Computed values

| Crystal | Symmetry | System | Method | Remark | Result | experimental value |
|---|---|---|---|---|---|---|
| Cd4Cu2S5O | #12 | using the Ca4Cu2S5O cell parameters | HSE06 | - | DOS within ~0.4 eV of E_F 0.115 states/eV per atom | - |
| YCuGa | C2/m | - | HSE06 | - | DOS within ~0.2 eV of E_F 0.399 states/eV per atom; G_VRH 47.02 GPa; Hill-averaged Young's modulus 118.2 GPa; isotropic Poisson ratio (VRH) 0.257; aggregate compressional wave velocity V_P 4.737 km/s; transverse wave speed c_T in a polycrystalline solid 2.710 km/s | - |
| C8H7NS2 | #4 | - | HISS | doubtful | electron effective mass 3.72 m0 | - |
| Na2CN2 | #12 | under biaxial strain of +2% in the (001) plane, other dimensions fixed | r²SCAN | - | reciprocal of the direction-averaged inverse hole effective mass 2.653 m0; strain energy per atom 3.560 meV per atom; direction-averaged in-plane stress σ_ip (positive for tension) 2.166 GPa | - |
| ZnCuAl4O8 | #216 | at 4 gigapascals | PBEsol | - | net magnetization 0.07 μ_B/atom | - |
| BaSrTi2Sn4O12 | #107 | biaxially strained by -1% in the (001) plane | evGW0@r²SCAN | - | calculated minimum direct band gap 3.813 eV | - |
| Al2PSb | #122 | uniaxial strain ∥ [100]: -2.4% | MS1 | - | reciprocal of the direction-averaged inverse hole effective mass 0.334 m0 | - |
| B19 TiAu | Pmma | at 7.5 GPa | PBEsol | - | V/N 15.5 Å3/atom | TiAu (Pm-3m) at ambient pressure: volume 17.23 Å³/atom (diffraction) |